formula  space group  system  functional  remark  result  measured
Cu2 Se2 Sr1  P-3m1  -  MACE-MPA-0 (machine-learned potential)  -  energy of formation -0.85 eV/atom  -
Ti1 W2  I4/mmm  (100)-oriented surface, 11.0 Å film  HSE06  -  work function 3.89 eV  -
Au1 Co2 Cu1 Sn4  P-3m1  (10-10)-oriented surface, 10.5 Å film  r2SCAN+SOC  doubtful: it includes the strain energy of another functional's geometry  surface energy 1.09 J/m2  -
Ta4C2SeS3  Pm  -  rVV10  -  density of states within about 0.4 eV of the Fermi level 0.262 states/eV per atom; energy of mixing from Ta2CS2 and Ta2CSe2 in the R-3m structure 0.229 meV/atom  -
Ga2 Ti1 Zr2  P4/mbm  -  LDA  -  density of states within about 0.4 eV of the Fermi level 1.097 states/eV per atom; spin polarisation near the Fermi level 0.56 %; largest spin moment on one atom 0.669 μB  -
VMnCoPt  P-1  -  PBEsol  doubtful  density of states within about 0.4 eV of the Fermi level 0.809 states/eV per atom; spin polarisation near the Fermi level -10.40 %; shear modulus (Hill average) 156.4 GPa; Young's modulus (Hill average) 385.1 GPa; largest spin moment on one atom 2.018 μB; Poisson's ratio (Hill average) 0.231  -
C8 Hf3 Nb1 Ta4  P2/m  B<sub>C</sub> center (next to 3 Hf, 1 Nb and 2 Ta), 1 in 16  PBEsol  -  density of states within about 0.4 eV of the Fermi level 0.269 states/eV per atom  -
ordered PtGe<sub>0.5</sub>Si<sub>0.5</sub>  Pmma  -  PBEsol  -  density of states within about 0.2 eV of the Fermi level 0.169 states/eV per atom  -
H6 Os1 Sr2  Fm-3m  (110)-oriented surface, 8.0 Å film  BLYP  doubtful: it includes the strain energy of another functional's geometry  surface energy 0.63 J/m2  -
Mn1 Pd10  C2/m  -  vdW-DF2  -  net moment 0.49 μB/atom  -
Fe1 Pt1 Ti2  P4/mmm  (110)-oriented surface, 4.0 Å film  mBEEF  doubtful: it includes the strain energy of another functional's geometry  surface energy 2.12 J/m2  -
N2S3Cl2  -  sheet  LDA  doubtful  electron affinity 4.76 eV  -
TiVO4  Imm2  (010) surface, 7.5 Å film  SOGGA  doubtful: it includes the strain energy of another functional's geometry  surface energy 0.58 J/m2  -
In2 Pd1 Sc1  C2/m  -  PET-MAD-S 1.6 (machine-learned potential)  -  bulk modulus 71 GPa  -
Hf1 S2 Se2 Ti1  P2/m  2D sheet, 1 layer  rev-vdW-DF2  -  work function 5.69 eV  -
Ni1 Si2 Y1 Zn1  I-4m2  -  LDA  doubtful: it includes the strain energy of another functional's geometry  energy of formation -0.71 eV/atom  -
ordered Ta<sub>0.5</sub>Nb<sub>0.5</sub>C  P4/nmm  neutral Nb<sub>Ta</sub> center, 32-atom cell  PBEsol  -  density of states within about 0.4 eV of the Fermi level 0.336 states/eV per atom  -
Hf1 Mo3 Se2 Te6  P3m1  Sb<sub>Te</sub> center (site 6 of 6), 1 in 24  HSE06  doubtful: it includes the strain energy of another functional's geometry  substitution energy 0.97 eV  -
Cd1 Mg2 Sc3 Ta3  Fmm2  -  PBEsol  -  mean distance from Cd to its 12 nearest neighbours 3.101 Å  -
C1 Hf1 Sb1 Zr1  P6<sub>3</sub>mc  neutral C<sub>i</sub> center, 32-atom cell, from the pure elements  r2SCAN  -  defect formation energy 2.03 eV  -
Rh2Cu  P-3m1  Co substituting for Cu, 1 in 9  HSEsol  -  largest spin moment on one atom 2.573 μB  -
K4OBr2  I4/mmm  -  PBEsol  -  lattice constant a 5.129 Å; lattice constant c 16.39 Å; density 2.560 g/cm³; mean distance to the nearest neighbour 2.763 Å; mean distance from K to its nearest neighbour 2.551 Å  a = 5.145, c = 16.527 Å (structure determination)
SrRhAs  P63/mmc  (11-20) surface, 8.3 Å film  HSE06  -  calculated band gap 0.00 eV  -
Ag3 As1 S4  Pmn2<sub>1</sub>  (100)-oriented surface, 7.7 Å film  PBEsol  -  ionization energy 5.79 eV  -